Q: What does optB88-vdW give for rutile-type F$_{2}$Mn?
A: The bulk modulus B is 91 GPa.
As measured, it has a bulk modulus of 87.99 GPa (rutile, 298 K, adiabatic, Hill average from single-crystal elastic constants, resonance).

Q: What does rev-vdW-DF2 give for gamma-Ge$_{3}$N$_{4}$?
A: The bulk modulus B is 219 GPa.
Experimentally, it has a bulk modulus of 296 GPa (γ).

Task: estimate the HSEsol result for goslarite (ZnSO$_{4}$·7H$_{2}$O).
Answer: bulk modulus B 29 GPa

Q: What does DFT-r2SCAN give for CSnTi$_{2}$ MAX phase [P6$_{3}$/mmc, No. 194]?
A: The bulk modulus B is 144 GPa.
In experiments on CSnTi2 (P63/mmc), the bulk modulus is 152 GPa (MAX phase).

Task: estimate the vdW-DF-cx result for Nb2CAs MAX phase [P63/mmc].
Answer: bulk modulus B 220 GPa
In the lab, it shows a bulk modulus of 224 GPa (MAX phase).

Q: What does optB88-vdW give for CNb$_{2}$Sn MAX phase [P6$_{3}$/mmc, No. 194]?
A: The bulk modulus B is 162 GPa.
Experiment gives it a bulk modulus of 180 GPa (MAX phase).

Q: What does DFT-r2SCAN give for chalcopyrite CdP$_{2}$Si?
A: The bulk modulus B is 83 GPa.
Measurements on it find a bulk modulus of 97 GPa (chalcopyrite).

Q: What does HSE06, Reuss's bound, as under hydrostatic pressure give for KAl3(SO4)2(OH)6 [R-3m]?
A: The bulk modulus B is 47 GPa.

Task: estimate the DFT-PBE result for Ti2InC [P63/mmc].
Answer: bulk modulus B 127 GPa
In experiments on Ti2InC (P63/mmc), the bulk modulus is 148 GPa (211 MAX phase, hexagonal, powder, 300 K, high-pressure synchrotron XRD in DAC).

Q: What does DFT-r2SCAN give for CoFe$_{2}$O$_{4}$ [Imma, No. 74]?
A: The bulk modulus B is 195 GPa.
When CoFe2O4 (Fd-3m) is measured, the bulk modulus is 185.7 GPa (single crystal, from measured single-crystal elastic constants).

Q: What does HSE06+D3 give for alpha-SeSn?
A: The bulk modulus B is 42 GPa.
In the lab, SeSn (Pnma) shows a bulk modulus of 31 GPa (isothermal).

Q: What does DFT (LDA) give for Cu$_{6}$Sn$_{5}$ [C2/c, No. 15]?
A: The bulk modulus B is 107 GPa.
In the lab, it shows a bulk modulus of 84.4 GPa (ultrasonic pulse-echo).